First-principles data

With DFT-r2SCAN, we obtain for InNaO4Sn (#62) an atomic volume of 12.3 Å³/atom.
Calculations on B4MoTa2Ti3 (#10) with DFT-r2SCAN yield an atomic volume of 11.9 Å³/atom.
Calculations on Ni4Si5 (#194) (ISPIN = 1) with DFT-r2SCAN yield an atomic volume of 12.7 Å³/atom.
With DFT-r2SCAN, we obtain for TbFe2Al (P-3m1) an atomic volume of 16.9 Å³/atom.
Calculations on Ag2BGaS4 (#82) with r²SCANh yield an atomic volume of 18.7 Å³/atom.
With r²SCAN+rVV10, we obtain for AlCd2CuTe4 (#121) an atomic volume of 30.6 Å³/atom.
With DFT-r2SCAN, we obtain for Cd5SeS4 (R3m) an atomic volume of 26.1 Å³/atom.
With r²SCAN+rVV10, we obtain for Mg2CdTe3 (P3m1) an atomic volume of 33.8 Å³/atom.
With DFT-r2SCAN, we obtain for CaLa8O26Si6Sr (#143) an atomic volume of 13.9 Å³/atom.
With B3LYP, we obtain for Ag16Al8B8S31Te (#1) an atomic volume of 19.8 Å³/atom.
With r²SCAN+rVV10, we obtain for α-GeTe (#160) an atomic volume of 27.2 Å³/atom. Measurements on GeTe (Fm-3m) find a volume of 27.27 Å³/atom (diffraction).
With DFT-r2SCAN, we obtain for D019 Fe3Ge (P63/mmc) an atomic volume of 12.3 Å³/atom. Experimentally, Fe3Ge (P63/mmc) has a volume of 12.21 Å³/atom (diffraction).
Calculations on CaNi2Si (#194) with DFT-r2SCAN yield an atomic volume of 16.7 Å³/atom. In the lab, it shows a volume of 17.16 Å³/atom (diffraction).
With DFT-r2SCAN, we obtain for FO4Ti3 (#12) an atomic volume of 11.3 Å³/atom.
Calculations on antiperovskite InNTi3 with DFT-r2SCAN yield an atomic volume of 14.8 Å³/atom.
Calculations on N4Sc3Ta (#221) with DFT-r2SCAN yield an atomic volume of 11.0 Å³/atom.
Calculations on B2 IrAl (Pm-3m) with DFT-r2SCAN yield an atomic volume of 13.4 Å³/atom.
Calculations on Lu7HfNb8C16 (P-1) with DFT-r2SCAN yield an atomic volume of 12.4 Å³/atom.
Calculations on AlNaO8W2 (#15) with r²SCAN+U yield an atomic volume of 14.0 Å³/atom.
Calculations on Cu3PdZr4 (#25) with DFT-r2SCAN yield an atomic volume of 17.9 Å³/atom.
With DFT-r2SCAN, we obtain for Ge15MnO56Sc16 (#166) an atomic volume of 10.1 Å³/atom.
Calculations on AlGeLi3O5 (#33) with r²SCAN+rVV10 yield an atomic volume of 10.2 Å³/atom.
With r²SCAN+rVV10, we obtain for SiS (Pnma) (no spin) an atomic volume of 19.2 Å³/atom.
Calculations on Y4RhAg (F-43m) with r²SCAN+rVV10 yield an atomic volume of 25.2 Å³/atom.
With r²SCAN+U, we obtain for Li4Ni3O16Te2Ti3 (#8) an atomic volume of 10.8 Å³/atom.
With DFT-HSE06, we obtain for Ba5Nb2O9(O2) (C2/c) an atomic volume of 16.2 Å³/atom.
With r²SCAN+rVV10, we obtain for K2O7Se2 (#15) an atomic volume of 15.9 Å³/atom.
Calculations on CrS16W7 (#187) with HSE06+D3 yield an atomic volume of 16.7 Å³/atom.
Calculations on Ag8Cu8Ge8Hg7NiS32 (#5) with DFT-r2SCAN yield an atomic volume of 21.1 Å³/atom.
With DFT-r2SCAN, we obtain for Co4Mn (#87) an atomic volume of 11.4 Å³/atom.
With DFT-r2SCAN, we obtain for CrP4 (#15) an atomic volume of 15.6 Å³/atom.
With DFT-r2SCAN, we obtain for MgO4Os (#14) an atomic volume of 10.8 Å³/atom.